benitoite-type TlGe3TaO9: calculated and measured properties

Highest zone-center phonon (calculated without LO-TO splitting)
- lab: 985 cm⁻¹ (powder, Raman)
- calculated, r2SCAN meta-GGA: 988 cm⁻¹

Volume
- lab: 15.50 Å³/atom (diffraction)
- calculated, r2SCAN+rVV10: 15.44 Å³/atom
- calculated, r2SCAN meta-GGA: 15.66 Å³/atom